Pb$_{2}$ZrTiO$_{6}$ (space group I4mm, No. 107), Pb self-interstitial by the study of a defect in HSE06 (with r2SCAN's lattice and size correction) -> defect's donor level by HSE06, below the conduction-band bottom 0.47 eV, defect's deepest level by HSE06, from the nearer band edge 1.57 eV
PrNb$_{2}$Ir$_{2}$ (space group I4/mmm, No. 139) by r2SCAN -> shear modulus 57 GPa, Young's modulus 153 GPa
Be$_{15}$InGe$_{16}$P$_{32}$ (space group P$\bar{4}$, No. 81) by HSE06 -> density 3.53 g/cm³, energy above competing phases 23 meV/atom
CrVS$_{3}$ (space group R$\bar{3}$, No. 148) by r2SCAN -> energy of formation -1.10 eV/atom
CsHg$_{2}$Bi (space group Pnma, No. 62), (1 0 0) face by r2SCAN -> surface energy 0.23 J/m2
La3Zn3Ge2SbO14 (space group P321) by r2SCAN -> volume 13.7 Å³/atom; vs measured: La3Zn3Ge2SbO14 (C2): volume 13.53 Å³/atom (diffraction)
CaThMn4Ge4 (space group Cmmm), (311) surface by r2SCAN -> surface energy 1.02 J/m2
Ta5Nb3 (space group P4/mmm) by r2SCAN -> density 13.63 g/cm³, energy above competing phases 9 meV/atom, cohesive energy 7.34 eV/atom, states at Fermi level 1.31 per eV per atom